Simulation summary

With PET-OMat-S (machine-learned potential), we obtain for ordered W0.6Mo0.4 [C2/m] (biaxially strained by +1.6% in the (001) plane, cell otherwise fixed) a total energy per atom referenced to zero strain of 15.76 meV atom⁻¹ and an avg. in-plane stress (+ = tension) of 9.495 GPa.
Calculations on IrCuAl2 [P4/mmm] with PBE yield a formation energy from the elements of -0.56 eV per atom.
Calculations on Ba2N [R-3m] (at 2 GPa) with PBE yield a volume of 32.3 Å^3/atom. In experiments on Ba2N (R-3m) at ambient pressure, the volume is 35.03 Å³/atom (293 K, diffraction).
With r2SCAN, we obtain for HfGeSi2O8 [P3m1] (at 3 GPa) a relative change in volume ΔV/V0 of -2.303 %.